First-principles data

r²SCAN run on ferroelectric lithium tantalate, lithium-site arsenic, 1 in 8 finished: computed largest gap near E_F = 2.080 eV, computed occupied-unoccupied gap = 1.202 eV [measured: undoped LiTaO3 (near-stoichiometric ferroelectric LiTaO3, R3c): optical gap = 4.7 eV (UV-visible-NIR absorption)]
r²SCAN+D3(BJ) run on Au2MgYZn2 (P-3m1), (11-20)-oriented surface, 6.7 Å film finished: specific surface energy = 1.5 J m⁻²